Calculated properties

| formula | symmetry | case | method | remark | result | expt. |
|---|---|---|---|---|---|---|
| La2RhGa | P4/mmm | - | PBEsol+SOC | - | DOS near E_F (about ±0.2 eV) 0.827 states/eV per atom; average Fermi velocity 3.908 10⁵ m/s | - |
| rhombohedral Cd5Se4Te | R3m, No. 160 | - | Stillinger-Weber (force field) | - | average volume per atom 29 Å³ per atom | - |
| tetragonal SrGeP2 | I-42d, No. 122 | - | hybrid DFT (HSE06) | - | computed E_gap 1.4 eV | - |
| 1T-HfS2 | - | +3% axial strain in the [1-100] direction | LDA (VWN) | - | computed E_gap 0.9 eV | unstrained HfS2 (1T octahedral layered, P-3m1): band gap = 1.96 eV |
| hexagonal PdAgN2 | P63/mmc, No. 194 | - | DFT (PBEsol) | - | lowest optical-branch frequency at the BZ center (negative for an imaginary mode) 39.53 cm-1 | - |
| hexagonal RbCdSb | P63/mmc, No. 194 | - | PBEsol+D3(BJ) | doubtful: it relaxed to a cell whose proportions differ from the given one's by over 8%; without LO-TO splitting | highest Γ-point phonon frequency 182 cm-1 | - |
| orthorhombic SrCaPt2Ga | Imm2, No. 44 | -0.5% isotropic strain within the (010) plane | DFT (PBEsol) | - | DOS near E_F (about ±0.2 eV) 0.400 states/eV per atom; E(ε) − E(0) 0.522 meV per atom; mean biaxial stress (tension positive) -0.741 GPa | - |
| tetragonal La2O2BrI | P4mm, No. 99 | - | r2SCAN+D3(BJ) | - | E_form -3.4 eV per atom | - |
| CdHg3SeS2Te | Cm | - | HSE12+SOC | - | direction-averaged hole mass m_h (harmonic mean) 0.119 m₀; excess enthalpy over a mechanical mixture of R3m CdHg3Se3Te and R3m CdHg3S3Te 2.674 meV per atom | - |
| triclinic AgAlSnTeS3 | P1, No. 1 | - | DFT (PBEsol) | - | E_form -0.5 eV per atom | - |
| orthorhombic SiC | Imm2, No. 44 | +1.6% biaxial strain in (100), no Poisson relaxation | hybrid DFT (HSE06) | - | computed direct band gap 2.666 eV | unstrained SiC (3C, F-43m): smallest direct gap = 6.0 eV (298 K) |
| orthorhombic Sc4Pd3AuAg4 | Imm2, No. 44 | - | HSEsol | - | average volume per atom 17 Å³ per atom | - |
| tetragonal Cu2InAlSe4 | I-4, No. 82 | +1.5% isotropic strain within the (001) plane | hybrid DFT (HSE06) | - | lowest optical-branch frequency at the BZ center (negative for an imaginary mode) 59.27 cm-1 | - |
| CdZn4Se5 | R3m | -2.25% biaxial strain in the (0001) plane | DFT (PBEsol) | - | E(ε) − E(0) 8.897 meV per atom; mean biaxial stress (tension positive) -2.768 GPa | - |
| NbTi2InB | P4/mmm | on the lattice of HfTi2InB | DFT (PBEsol) | - | phonon resistivity ρ_ph perpendicular to c at T = 300 K 100.1 μΩ cm; phonon-limited electrical resistivity ρ_c at 300 K 60.88 μΩ cm; EPC constant λ 0.522; electronic MFP λ_e (T = 300 K) 2.092 nm | - |
| orthorhombic Cs2K2H3Br | Pmmm, No. 47 | - | DFT (PBEsol) | - | bulk elastic modulus 12 GPa | - |
| orthorhombic BeZnSe2 | Pmc21, No. 26 | - | MACE-MPA-0 (machine-learned potential) | - | lowest optical-branch frequency at the BZ center (negative for an imaginary mode) 62.66 cm-1 | - |
| Cd2AsCl | I-42d | - | hybrid DFT (HSE06) | - | computed E_gap 1.4 eV | - |
| Li7O2Cl3 | I4/mmm | at 1.5 GPa | PET-OMat-S (machine-learned potential) | - | average volume per atom 12 Å³ per atom | - |
| monoclinic ScAlB2N4 | Pm, No. 6 | - | DFT (PBEsol) | - | E_form -1.1 eV per atom | - |
| MgZn2O3 | I-4m2 | +1% biaxial strain in the (001) plane | DFT (r2SCAN) | - | average volume per atom 12 Å³ per atom | - |
| rhombohedral CaPbSSe | R3m, No. 160 | - | hybrid DFT (HSE06) | - | conduction-band effective mass 0.25 m₀ | - |
| hexagonal CdMgO2 | P63/mmc, No. 194 | - | MACE-MPA-0 (machine-learned potential) | - | E_form -1.3 eV per atom | - |
| tetragonal Sr2Cr3As2O2 | I-4m2, No. 119 | - | DFT (PBEsol) | - | net magnetization 0.4 μB per atom | - |
| orthorhombic SnPbSeTe | Pmm2, No. 25 | - | SevenNet-l3i5 (machine-learned potential) | - | lowest optical-branch frequency at the BZ center (negative for an imaginary mode) 18.52 cm-1 | - |
| monoclinic HfPtSSe3 | Pm, No. 6 | - | r2SCAN+D3(BJ) | - | mean Hf-site bond distance (CN = 6) 2.639 angstrom | - |
| hexagonal Ni2Ge | P63/mmc, No. 194 | +1% isotropic strain within the (11-20) plane | DFT (r2SCAN) | - | average volume per atom 12 Å³ per atom | - |
| tetragonal HfZrRu2Bi2 | P-4m2, No. 115 | - | DFT (LDA) | doubtful: it includes the strain energy of another functional's geometry | E_form -0.2 eV per atom | - |
| ZnCd2Se3 | P3m1 | - | DFT (PBEsol) | - | average volume per atom 26 Å³ per atom | - |
| D019 Fe3Ga | P63/mmc, No. 194 | -0.8% isotropic strain within the (10-10) plane | hybrid DFT (HSE06) | doubtful | average volume per atom 13 Å³ per atom | unstrained Fe3Ga (Pm-3m): volume = 12.67 Å³/atom (diffraction) |
| tetragonal ZnFeSb | P4/nmm, No. 129 | - | HISS | - | computed E_gap 0.0 eV | - |
| wurtzite AlAs | P63mc, No. 186 | ε = +2.4% along [0001], all other strain components zero | hybrid DFT (HSE06) | - | computed direct band gap 2.535 eV | unstrained AlAs (zincblende, F-43m): smallest direct gap = 3.14 eV (300 K, transmission) |